DFT (r2SCAN) gives the (110) face of Cs2RbYH5F [I4mm] an IP of 3.87 eV.

DFT (r2SCAN) predicts that CsCuThTe3 [Cmcm] has a formation energy per atom of -1.21 eV atom⁻¹.

When YCuTe2 (low-temperature trigonal, P-3m1) is measured, the band gap is 0.6 eV (ceramic). hybrid DFT (HSE06) predicts that YCuTe2 [P-3m1] has a calculated Eg^dir of 1.94 eV and a calculated band gap in the presence of spin-orbit coupling of 1.29 eV.

DFT (r2SCAN) gives Y10Rh3Pd27 [I4/m] a formation energy per atom of -0.82 eV atom⁻¹.

DFT (r2SCAN) gives ZnNb35O36 [Pmmm] a modulus of rigidity of 151 GPa and a Young modulus of 378 GPa.

As measured, FeGe (P213) has a net moment of 0.5 μB/atom (on a bulk sample). As measured, FeGe (P6/mmm) has an ordered moment of 1.6 μB (single crystal, for Fe, 4.2 K, single-crystal neutron diffraction). DFT (r2SCAN) predicts that iron monogermanide (FeGe) [P6_3/mmc] has a maximum magnetic moment on an individual atom of 2.33 μ_B, a magnetization of 0.00 T, a Fermi-level spin polarization magnitude of 0.00 % and a ferromagnetic stabilization energy relative to the lowest competing magnetic order of -27.3 meV per magnetic atom.

DFT (r2SCAN) gives the neutral point defect Va_{Ca} in SrCa2B12O21 [Pmn2_1] a vacancy-induced Δμ_tot of 2 μ_B.

r2SCAN+D4 predicts that Sb4SiTe7 [P-3m1] has a formation energy per atom of -0.06 eV atom⁻¹.

the study of a defect (r2SCAN, against HSE06's band edges) gives the point defect H_{i} in Li2HgSnTe4 [I-4] a formation energy of the defect with the Fermi level at mid-gap, under growth conditions that favour it of 1.56 eV.

HSE06 (on a learned potential's structures, which DFT didn't relax again where its forces were small, with any size correction from that potential's own relaxations, and in HSE06's lattice) predicts that TiTaO3N [P2_1/c] (ion: Cu, by: interstitial, directions: 1) has a copper interstitial migration energy along the most favorable pathway (HSE06) of 1.23 eV.

r2SCAN+rVV10 gives Li5Si2 [R-3m] a formation energy per atom of -0.28 eV atom⁻¹.

DFT (r2SCAN) predicts that Lu3ZnPO3F2 [R-3m] has a crystal density of 8.58 g/cm3, an energy relative to the most stable decomposition products of 15 meV per atom and a cohesive energy Ec of 6.10 eV atom⁻¹.

the RPA on formation and cohesion (on r2SCAN's orbitals) gives Pt8Ge [I4/mmm] a random-phase-approximation (RPA) formation energy of -0.11 eV atom⁻¹ and an atomisation energy per atom within the random phase approximation (RPA) of 5.50 eV atom⁻¹.

Measurements on CuAl2 (I4/mcm) find a bulk modulus of 117 GPa (powder, equation of state fit). DFT (r2SCAN) predicts that θ-copper dialuminide [I4/mcm] has a bulk modulus of 115 GPa.

the study of a defect (r2SCAN, against HSE06's band edges) gives Sb on Te's site in Zn5Te4Se [C2] a formation energy of the defect with the Fermi level at mid-gap, under growth conditions that favour it of 0.26 eV.

DFT (r2SCAN) predicts that Fe22GaB6 [F-43m] has a calculated Eg of 0.00 eV.

DFT (r2SCAN) gives Gd8MnGa7O24 [P2_1/c] a formation energy per atom of -2.94 eV atom⁻¹.

DFT-PBEsol gives LaCdTiNbO7 [Imma] a bulk modulus of 178 GPa.

DFT (r2SCAN) gives Mn8Si [Fmm2] an atomic volume of 13.5 A^3/atom.

NEVPT2 gives wurtzite zinc monosulfide (ion: Co2+, site: Zn) a position of the ⁴A_2(⁴F) → ⁴T_1(⁴F) band of Co²⁺ of 0.84 eV and a Co²⁺ ⁴A_2 → ⁴T_1(P) transition energy of 2.36 eV.

r2SCAN+D4 predicts that NbTeSeI2 [C2/m] has a crystal density of 5.68 g/cm3.

r2SCAN+U predicts that NaCu3O4 [Pm-3n] has a bulk modulus of 166 GPa.

DFT (r2SCAN) predicts that the (101) face of MnP-type zirconium monotelluride [Pnma] has a specific surface energy of 0.72 J/m^2.

DFT (r2SCAN) gives the (331) face of cubic pyrochlore calcium pyroniobate (remark: may be polar) a specific surface energy of 1.36 J/m^2.

DFT (r2SCAN) gives Ce3Y5O13 [R-3] an atomic volume of 14.9 A^3/atom.

As measured, Al (Fm-3m) has a density of 2.7 g/cm³ (cast) and a cohesive energy of 3.39 eV per atom (sublimation energy). DFT (r2SCAN) predicts that aluminium (Al) [Pm] has a crystal density of 2.64 g/cm3, an energy relative to the most stable decomposition products of 63 meV per atom, a cohesive energy Ec of 3.53 eV atom⁻¹ and a density of states at the Fermi level of 0.36 per eV per atom.

DFT (r2SCAN) predicts that La2Pt [Pnnm] has a formation energy per atom of -0.82 eV atom⁻¹.

DFT (r2SCAN) gives ZrPdAgAu [Pmn21] a crystal density of 11.96 g/cm3, an energy relative to the most stable decomposition products of 90 meV per atom, a cohesive energy Ec of 4.53 eV atom⁻¹ and a density of states at the Fermi level of 0.53 per eV per atom.

DFT (r2SCAN) predicts that BST 50/50 (BaSrTi2O6) [Fm-3m] has an atomic volume of 12.3 A^3/atom.

r2SCAN+rVV10 predicts that Pt15Hg2Pb4Bi8Te2 [R-3m] has a magnetization M of 0.00 Bohr magnetons per atom.

DFT (r2SCAN) predicts that CsSr3Mg7Al9N16 [P1] has a magnetization M of 0.00 Bohr magnetons per atom.

DFT (r2SCAN) gives Fe5GaB2 [I4/mcm] a maximum magnetic moment on an individual atom of 2.60 μ_B, a magnetization of 1.68 T, a Fermi-level spin polarization magnitude of 19 % and a ferromagnetic stabilization energy relative to the lowest competing magnetic order of 62 meV per magnetic atom.